DFT results

We ran r²SCAN on Zn3Cd2S2Te3 in R3m (biaxially strained by +1.6% in the (0001) plane) and found that its cell volume per atom is 27.9 Å³/atom.
When CsCl-type RhMn is calculated with HSEsol, the cell volume per atom is 13.9 Å³/atom. Measurements on it find a volume of 14.20 Å³/atom (diffraction).
We ran GAM on alpha-quartz SiO2 in P3_221 and found that its cell volume per atom is 13.0 Å³/atom. Experiment gives it a volume of 12.54 Å³/atom (diffraction).
We ran PET-OMat-S (machine-learned potential) on ZnMgSr2 in R3m and found that its cell volume per atom is 38.6 Å³/atom.
We ran WC on In3CuSr in I4mm and found that its cell volume per atom is 24.5 Å³/atom.
When AuMoNb2 in P4/mmm is calculated with GGA-PBEsol, the cell volume per atom is 16.8 Å³/atom.
We ran optB88-vdW on NbPt3 in P4/mmm and found that its cell volume per atom is 16.1 Å³/atom. As measured, NbPt3 (P21/m) has a volume of 15.35 Å³/atom (diffraction).
When In2PtPd in Fm-3m is calculated with r²SCAN, the cell volume per atom is 17.5 Å³/atom.
We ran r2SCAN+SOC on ZnCu2Au in P4/mmm and found that its cell volume per atom is 13.5 Å³/atom.
When SnPtS2Se2 in P-3m1 is calculated with rVV10 (remark: doubtful: it relaxed to a cell whose proportions differ from the given one's by over 8%), the cell volume per atom is 22.8 Å³/atom.
We ran r²SCAN on K2NaAgO2 in P-4m2 and found that its cell volume per atom is 16.8 Å³/atom.
When NaKC2N2 in C2/c is calculated with PET-OMAD-S (machine-learned potential), the cell volume per atom is 18.7 Å³/atom.